Computed values

formula  space group  system  theory  result  measured
B3 AlSb  -  -  DFT (PBE)  volume per atom 30.4 Å³ per atom  volume 28.86 Å³/atom (diffraction)
LiGa  Fd-3m  -  SevenNet-0 (machine-learned potential)  volume per atom 15.4 Å³ per atom  volume 14.67 Å³/atom (diffraction)
AlB2-type NbB2  P6/mmm  at a pressure of 6 GPa  r2SCAN meta-GGA  ρλ perpendicular to the c-axis 6.120 10⁻¹⁶ Ω m²; ρλ along the c-axis 5.735 10⁻¹⁶ Ω m²  -
GaBP2  R3m  -  DFT (PBE)  calculated energy gap 0.40 eV  -